Q: What does r²SCAN+U give for Ti2F5 (C2/c)?
A: The maximum local magnetic moment is 1.36 μB, the net magnetization is 0.37 T and the energy advantage of parallel spin alignment over the best alternative arrangement is 4.8 meV per magnetic atom.

Q: What does r²SCAN+U give for WOCl2 (P4_2/mcm) (remark: the magnetic order is undecided)?
A: The maximum local magnetic moment is 1.23 μB, the net magnetization is 0.27 T and the energy advantage of parallel spin alignment over the best alternative arrangement is 0.0 meV per magnetic atom.

Task: estimate the r²SCAN+U result for Sr7V2O10 (I4/mmm).
Answer: maximum local magnetic moment 1.40 μB, net magnetization 0.00 T, unsigned degree of spin polarisation at E_F 0.0 % and energy advantage of parallel spin alignment over the best alternative arrangement -7.1 meV per magnetic atom

Task: estimate the r2SCAN meta-GGA result for BeReO3 (R-3c).
Answer: maximum local magnetic moment 1.36 μB, net magnetization 0.00 T and energy advantage of parallel spin alignment over the best alternative arrangement -230.5 meV per magnetic atom

Task: estimate the r2SCAN meta-GGA result for NaNb3Se6 (P-62m) (remark: the magnetic order is undecided).
Answer: maximum local magnetic moment 0.40 μB, net magnetization 0.00 T, unsigned degree of spin polarisation at E_F 0.0 % and energy advantage of parallel spin alignment over the best alternative arrangement -1 meV per magnetic atom

Task: estimate the r2SCAN meta-GGA result for BaCo2S4 (I4/m).
Answer: maximum local magnetic moment 2.28 μB, net magnetization 0.15 T and energy advantage of parallel spin alignment over the best alternative arrangement -169 meV per magnetic atom

Task: estimate the r2SCAN meta-GGA result for Gd2CuO4 (P2_1/c).
Answer: maximum local magnetic moment 6.85 μB, net magnetization 0.00 T and energy advantage of parallel spin alignment over the best alternative arrangement -2 meV per magnetic atom

Q: What does DFT (PBE) give for UMgCoIr5 (P4/mmm)?
A: The maximum local magnetic moment is 1.50 μB, the net magnetization is 0.16 T, the unsigned degree of spin polarisation at E_F is 43 % and the energy advantage of parallel spin alignment over the best alternative arrangement is 5 meV per magnetic atom.

Q: What does r2SCAN meta-GGA give for Na2Ag2F9 (C2)?
A: The maximum local magnetic moment is 0.37 μB, the net magnetization is 0.00 T and the energy advantage of parallel spin alignment over the best alternative arrangement is -3 meV per magnetic atom.

Task: estimate the r²SCAN+rVV10 result for TlNi2S2 (I4/mmm).
Answer: maximum local magnetic moment 0.47 μB, net magnetization 0.00 T, unsigned degree of spin polarisation at E_F 0.0 % and energy advantage of parallel spin alignment over the best alternative arrangement -5 meV per magnetic atom

Task: estimate the r²SCAN+U result for Mn3VF8 (P2).
Answer: maximum local magnetic moment 4.26 μB, net magnetization 0.15 T and energy advantage of parallel spin alignment over the best alternative arrangement -14 meV per magnetic atom

Q: What does rev-vdW-DF2 give for CuSiO3 (C2/c)?
A: The maximum local magnetic moment is 0.54 μB, the net magnetization is 0.00 T and the energy advantage of parallel spin alignment over the best alternative arrangement is -52 meV per magnetic atom.

Q: What does DFT (PBE) give for LiMgMn2Te4 (I-42m)?
A: The maximum local magnetic moment is 3.97 μB, the net magnetization is 0.00 T, the unsigned degree of spin polarisation at E_F is 0.0 % and the energy advantage of parallel spin alignment over the best alternative arrangement is -5.3 meV per magnetic atom.

Q: What does r²SCAN+U give for Sr2MnHfO6 (I4/m)?
A: The maximum local magnetic moment is 2.57 μB, the net magnetization is 0.00 T and the energy advantage of parallel spin alignment over the best alternative arrangement is -13 meV per magnetic atom.

Task: estimate the r2SCAN meta-GGA result for EuGeO3 (Pm-3m) (remark: the magnetic order is undecided).
Answer: maximum local magnetic moment 6.69 μB, net magnetization 1.41 T, unsigned degree of spin polarisation at E_F 96 % and energy advantage of parallel spin alignment over the best alternative arrangement 3 meV per magnetic atom

Q: What does r²SCAN+U give for Mn3V2O8 (C2/m)?
A: The maximum local magnetic moment is 4.13 μB, the net magnetization is 1.24 T and the energy advantage of parallel spin alignment over the best alternative arrangement is 8 meV per magnetic atom.
As measured, Mn3V2O8 (Cmce) has an ordered moment of 4 μB (for Mn, 3.04 K, neutron powder diffraction).

Task: estimate the r2SCAN meta-GGA result for ThCr2Si2-type PuCo2Si2.
Answer: maximum local magnetic moment 4.70 μB, net magnetization 0.00 T, unsigned degree of spin polarisation at E_F 0.0 % and energy advantage of parallel spin alignment over the best alternative arrangement -78 meV per magnetic atom

Task: estimate the r²SCAN+U result for Zn3NiO4 (Pm-3m).
Answer: maximum local magnetic moment 1.67 μB, net magnetization 0.00 T and energy advantage of parallel spin alignment over the best alternative arrangement -112 meV per magnetic atom

Task: estimate the r2SCAN meta-GGA result for SrAcVTcO6 (P-1).
Answer: maximum local magnetic moment 1.49 μB, net magnetization 0.09 T and energy advantage of parallel spin alignment over the best alternative arrangement -231 meV per magnetic atom

Q: What does r2SCAN meta-GGA give for Cu4Re3O13 (P-42m)?
A: The maximum local magnetic moment is 0.21 μB, the net magnetization is 0.02 T, the unsigned degree of spin polarisation at E_F is 100 % and the energy advantage of parallel spin alignment over the best alternative arrangement is 5 meV per magnetic atom.

Task: estimate the r2SCAN meta-GGA result for Fe3ScO6 (R3).
Answer: maximum local magnetic moment 3.82 μB, net magnetization 0.56 T and energy advantage of parallel spin alignment over the best alternative arrangement -269 meV per magnetic atom

Task: estimate the r2SCAN meta-GGA result for HfCoSn (F-43m).
Answer: maximum local magnetic moment 1.01 μB, net magnetization 0.00 T, unsigned degree of spin polarisation at E_F 0.0 % and energy advantage of parallel spin alignment over the best alternative arrangement -14.3 meV per magnetic atom

Task: estimate the r2SCAN meta-GGA result for U2Si (Pnma).
Answer: maximum local magnetic moment 1.48 μB, net magnetization 0.00 T, unsigned degree of spin polarisation at E_F 0.0 % and energy advantage of parallel spin alignment over the best alternative arrangement -44 meV per magnetic atom

Task: estimate the DFT (PBE) result for Cs2NaRuO4 (P-1).
Answer: maximum local magnetic moment 0.44 μB, net magnetization 0.07 T and energy advantage of parallel spin alignment over the best alternative arrangement 2 meV per magnetic atom